| Crystal | Space group | Case | Method | Remark | Result | experiment |
|---|---|---|---|---|---|---|
| Ga2 Pt2 Sr1 Y1 | C2/m, monoclinic | neutral strontium vacancy, 24-site supercell | r2SCAN+SOC | - | density of states within about 0.4 eV of the Fermi level 0.547 states/eV per atom | - |
| Al1 C2 Nb4 P1 | P-6m2, hexagonal | neutral carbon-on-phosphorus antisite, pure-element reservoirs, 32-atom supercell | HSE06 hybrid DFT | doubtful: it includes the strain energy of another functional's geometry | defect formation energy 2.36 eV | - |
| ZrTa3Ga2 | Fmm2 | Sn substituting for Ta (next to 4 Ga, 8 Ta and 3 Zr), 1 in 18 | HSE06 hybrid DFT | - | substitution energy 1.05 eV | - |
| Ga1 In1 S1 Se1 | P2/m, monoclinic | - | EV93 | - | mean electron mass 0.35 m_e | - |
| In1 N4 Sc1 Y2 | R3m, rhombohedral | titanium incorporated on the indium sublattice, on 1 of 4 sublattice sites | r2SCAN meta-GGA | - | substitution energy -2.97 eV | - |
| Fe5 Ga7 Zr1 | C2, monoclinic | neutral gallium vacancy (next to 4 Fe and 6 Ga), 26-site supercell | WC | - | density of states within about 0.4 eV of the Fermi level 0.657 states/eV per atom; spin polarisation near the Fermi level -18.68 %; net spin moment of the cell 19.48 μB; largest spin moment on one atom 2.320 μB | - |
| Ca2 Cu1 Ge2 | C2/m, monoclinic | - | DFT-LDA | - | density of states within about 0.2 eV of the Fermi level 0.335 states/eV per atom | - |
| La3Co2In4 | P3 | neutral La vacancy, 27-atom cell | DFT (PBEsol) | - | density of states within about 0.4 eV of the Fermi level 0.882 states/eV per atom; spin polarisation near the Fermi level -3.81 %; net spin moment of the cell 0.525 μB; largest spin moment on one atom 0.548 μB | - |
| GdSF | P4/nmm | Bi substituting for S, 1 in 8 | DFT (PBEsol) | - | calculated widest gap near the Fermi level 0.640 eV; calculated gap between filled and empty levels 0.000 eV | undoped GdSF (P4/nmm): band gap = 2.53 eV (optical absorption edge) |
| In2ZrSe3 | P21/m | sheet, 1 layer | rVV10 | - | cleavage energy 0.53 J/m2 | - |
| Nb1 O8 Ta1 Ti1 V1 | Pmm2, orthorhombic | - | r2SCAN meta-GGA | - | density of states within about 0.4 eV of the Fermi level 0.265 states/eV per atom; spin polarisation near the Fermi level 54.28 %; largest spin moment on one atom 1.805 μB | - |
| As2 Cs3 Na3 | R-3m, rhombohedral | neutral cesium vacancy (13-fold site), pure-element reservoirs, 32-atom supercell | DFT-LDA | doubtful: it includes the strain energy of another functional's geometry | defect formation energy 1.39 eV | - |
| NbVRh2In | I4mm | - | HISS | doubtful: the average over energy may be far from the value at the Fermi level itself, and can even change the other way | density of states within about 0.4 eV of the Fermi level 0.409 states/eV per atom | - |
| Cu2 Ge1 S2 Te2 Zn1 | Fmm2, orthorhombic | neutral zinc-on-tellurium antisite, 32-site supercell | WC | - | density of states within about 0.4 eV of the Fermi level 0.168 states/eV per atom | - |
| Si6 Ta5 V5 | Amm2, orthorhombic | - | DFT (PBEsol) | - | density of states within about 0.4 eV of the Fermi level 0.710 states/eV per atom | - |
| Mo7 Nb4 Pb1 Ti4 | Imma, orthorhombic | large pair separation | r2SCAN meta-GGA | - | shortest distance between the two Pb atoms 5.535 Å | - |